| formula | space group | system | method | mean atomic volume [A^3/atom] | experiment |
|---|---|---|---|---|---|
| Ti₃ZrSi₈ | Pmm2 | - | DFT (r2SCAN) | 14.8 | - |
| Cr₂MnZnO₆ | R3 | - | DFT-PBE | 9.9 | - |
| Ar₂P₂S₅ | I4̄ | - | r²SCAN+rVV10 | 28.9 | - |
| Ba2NiSbO6 | R-3m | - | r²SCAN+U | 14.1 | - |
| ScSeI | Pmmn | - | r²SCAN+rVV10 | 30.8 | - |
| FeBa₂SbO₆ | P4/mmm | - | hybrid DFT (HSE06) | 13.3 | - |
| CoAgCs₂Br₆ | I4/mmm | - | r²SCAN+rVV10 | 29.8 | - |
| GeSiP₂ | R3m | - | DFT (r2SCAN) | 22.0 | - |
| MgIrAl | Fdd2 | - | DFT (r2SCAN) | 14.8 | - |
| BeBa₃O₃Te | R3̄c | - | DFT-PBE | 23.7 | - |
| CrAlLi₂O₄ | R3̄m | - | hybrid DFT (HSE06) | 8.4 | - |
| ScMnLiSe₃ | P6₃22 | - | r²SCAN+rVV10 | 19.8 | - |
| Sn₂ZnY | P4/nmm | - | DFT (r2SCAN) | 23.2 | - |
| BaC₄O₄ | I4/mcm | - | DFT (r2SCAN) | 14.0 | volume 13.94 Å³/atom (diffraction) |
| Fe₃(HPO₄)₂(OH)₅·2H₂O | P1 | - | r²SCAN+U+rVV10 | 8.6 | - |
| Mn₂O₄H | Pm | - | r²SCAN+U | 9.0 | - |
| BaK₄S₃ | R3̄m | - | DFT (r2SCAN) | 32.9 | - |
| AgLi₂Sb | Fm3̄m | - | r²SCAN+rVV10 | 17.3 | AgLi2Sb (F-43m): volume 17.83 Å³/atom (diffraction) |
| CaGeF₆ | P3̄1c | - | DFT (r2SCAN) | 13.8 | - |
| SnHgNiBa₆ | Immm | no spin | DFT (r2SCAN) | 42.5 | - |
| Cr₂Ag₃F₁₂ | P3̄ | - | r²SCAN+U | 20.4 | - |
| WVB | Cmcm | - | DFT-PBE | 11.5 | - |
| Re₂ZrSi₆ | I4/mmm | - | DFT (r2SCAN) | 14.0 | - |
| VCl4 | P2/m | - | r²SCAN+rVV10 | 23.1 | - |